compound	symmetry	case	theory	remark	theoretical smallest direct gap [eV]	experiment
monoclinic In4Te2SeS	Pm	-	PBE+D3(BJ)	-	0.288	-
MgPbO2 (magnesium lead oxide)	-	sheet, isotropic in-plane strain of +3%	DFT (PBEsol)	-	3.266	-
cubic Cd3ZnSe4 (cadmium zinc selenide)	P-43m	-	HSEsol	-	1.610	-
orthorhombic HfZrS4 (hafnium zirconium sulfide)	Cmmm	-	HSE06@PBE	-	1.324	-
trigonal GeBiSb3Te7	P3m1	-	GLLB-SC	-	0.417	-
tetragonal BaSrF4 (barium strontium fluoride)	P4/mmm	-	HSE06@PBE	-	8.716	-
orthorhombic Ti2PbCaO5Te	Amm2	-	r2SCAN meta-GGA	-	0.258	-
monoclinic Ge2SiN4	Cc	sheared by +3.6% between the [100] and [010] axes	DFT (PBEsol)	-	2.375	-
tetragonal CaSrO4 (calcium strontium oxide)	I422	-	HSE06@PBE	-	5.202	-
monoclinic AlGa7P3As5	Cm	-1.5% uniaxial deformation along [001]	DFT-LDA	-	0.641	-
tetragonal GeZr3O8	I4/mmm	-	r2SCAN meta-GGA	-	0.181	-
tetragonal Sr2HfZrO6 (strontium hafnium zirconium oxide)	I4/m	(001) plane strained biaxially by -1%	DFT (PBE)	-	3.930	-
Ga8P5As3	Pm	-	HSE06@PBE	-	1.645	-
GeSc2Se2Te2	I-4m2	-	DFT (PBE)	-	0.516	-
Sc2Sb2S3Te3	-	sheet	SCAN	-	1.423	-
tetragonal SrCaZr2O6 (strontium calcium zirconium oxide)	P4/mmm	-	TPSS	-	3.490	-
half-Heusler FeTaSb	-	(001) plane strained biaxially by -0.5%	HSE06 hybrid DFT	doubtful: the differences between the cells may be largely numerical noise or rounding	2.465	-
tetragonal PbRbI2Br	P4/mmm	-	PBE+D3	-	1.141	-
wurtzite LiF	-	(11-20) plane strained biaxially by +2%	PBE0@PBE	-	10.58	unstrained LiF (Fm-3m): band gap = 14.2 eV
rhombohedral AlB3N4	R3m	pressure: 3 GPa	DFT (PBE)	-	3.966	-
trigonal MoWSSe3	P3m1	-	DFT (PBEsol)	-	1.504	-
Zn2PCl	P3m1	+1% biaxial strain in the (0001) plane	HSE06 hybrid DFT	-	0.472	-
orthorhombic Au2SO4	Fddd	-	r2SCAN+D4	-	1.580	-
tetragonal SrPbSn2O6 (strontium lead tin oxide)	I-42m	-1% uniaxial deformation along [110]	DFT (PBE)	-	1.762	-
trigonal InGa3Se4 (indium gallium selenide)	P3m1	-	DFT-LDA	-	0.422	-
hexagonal BN	-	(0001) plane strained biaxially by +3%	non-SCC DFTB+LJ (tight binding)	-	3.337	BN (hexagonal (layered), P63/mmc): smallest direct gap = 6.42 eV (film, 300 K, photocurrent excitation spectroscopy)
low quartz (SiO2)	-	pressure: 16 GPa	DFT (PBEsol)	-	6.633	SiO2 (P42/mnm) at ambient pressure: optical gap = 8.75 eV (single crystal, 290 K, optical absorption threshold)
trigonal AlIn2P2As	P3m1	(0001) plane strained biaxially by +3%	HSE06@PBE	-	1.053	-
rhombohedral SnSi4C5	R3m	+0.8% uniaxial deformation along [0001]	GFN1-xTB (tight binding)	-	2.555	-
orthorhombic BaCa2Ti3O9 (barium calcium titanium oxide)	Cmmm	(100) plane strained biaxially by +1.5%	AM05	-	1.921	-
InP (indium phosphide)	-	+2.4% uniaxial deformation along [001]	GW (G₀W₀@PBE)	-	1.061	unstrained InP (F-43m): band gap = 1.35 eV (300 K)
cubic HfNiSi (hafnium nickel silicide)	F-43m	-	GW (G₀W₀@PBEsol)	-	1.803	-